Calculated properties

HSE06 gives TiTaNb2 [Pmmm] a DOS near EF (about ±0.2 eV) of 1.310 states/eV per atom, an average Fermi velocity of 4.764 10⁵ m/s, a G_Hill of 41.76 GPa, a Young's modulus E in the Hill approximation of 115.8 GPa, a Hill-averaged Poisson ratio of 0.386 and a polycrystalline longitudinal sound velocity of 4.811 km/s. r²SCAN predicts that ZnFe6Ge [P4/mmm, no. 123] ((001) in-plane biaxial strain of -0.8%) has a DOS near EF (about ±0.2 eV) of 0.408 states/eV per atom, an electron spin polarization in an energy window around EF of -45.82 %, a maximum site-projected spin moment of 2.684 Bohr magnetons, an energy difference ΔE with respect to the unstrained lattice of 0.856 meV/atom and a mean in-plane normal stress in the tension-positive convention of -1.245 GPa. r2SCAN+rVV10 gives Rh4Fe3Ge [P4/mmm, no. 123] (at a pressure of 8 GPa) a DOS near EF (about ±0.2 eV) of 0.627 states/eV per atom, an electron spin polarization in an energy window around EF of -63.73 % and a maximum site-projected spin moment of 3.359 Bohr magnetons. PBEsol predicts that ordered CdS0.2Se0.4Te0.4 [I4mm, no. 107] has a DOS near EF (about ±0.2 eV) of 0.236 states/eV per atom. r²SCAN predicts that Ni2ZrP2 [P-3m1, no. 164] (remark: doubtful: the average over energy may be far from the value at the Fermi level itself, and can even change the other way) has a DOS near EF (about ±0.2 eV) of 0.720 states/eV per atom. r²SCAN gives ScLuSe2 [R-3m, no. 166] a DOS near EF (about ±0.2 eV) of 0.555 states/eV per atom, an average Fermi velocity of 6.206 10⁵ m/s, a free-carrier plasma energy averaged over all directions of 5.885 eV, a Drude plasma frequency for light polarized in the basal plane of 6.015 eV, a c-axis Drude plasma frequency of 5.616 eV and a direction-averaged ρλ of 10.69 10⁻¹⁶ Ω m². HSE06 predicts that L12 Ni3Fe [Pm-3m] (-3% uniaxial strain along [110]) has a DOS near EF (about ±0.2 eV) of 0.198 states/eV per atom, an electron spin polarization in an energy window around EF of 6.12 %, a maximum site-projected spin moment of 3.559 Bohr magnetons, an energy difference ΔE with respect to the unstrained lattice of 9.714 meV/atom and a stress along the uniaxial loading direction (positive for tension) of -9.332 GPa. In the lab, unstrained Ni3Fe (Pm-3m) shows an ordered moment of 2.97 μB (for Fe, neutron diffraction). HSE06 gives In2Ga3N3Bi2 [R3m, no. 160] a DOS near EF (about ±0.2 eV) of 0.265 states/eV per atom. WC gives β-MoB2 [R-3m] (at 10 GPa) a DOS near EF (about ±0.2 eV) of 0.304 states/eV per atom. PBEsol predicts that Y2CoRu3P4 [C222] (+2% biaxial strain in the (001) plane, other dimensions held) has a DOS near EF (about ±0.2 eV) of 0.560 states/eV per atom, an energy difference ΔE with respect to the unstrained lattice of 14.74 meV/atom and a mean in-plane normal stress in the tension-positive convention of 7.408 GPa. r²SCAN predicts that NiLi7 [Fm-3m] has a DOS near EF (about ±0.2 eV) of 0.404 states/eV per atom. PBEsol gives white tin (elemental tin) ((100) in-plane biaxial strain of +2.4%) a DOS near EF (about ±0.2 eV) of 0.474 states/eV per atom, an average Fermi velocity of 12.79 10⁵ m/s, a free-carrier plasma energy averaged over all directions of 9.311 eV, a direction-averaged ρλ of 7.976 10⁻¹⁶ Ω m², an energy difference ΔE with respect to the unstrained lattice of 1.977 meV/atom and a mean in-plane normal stress in the tension-positive convention of 0.629 GPa.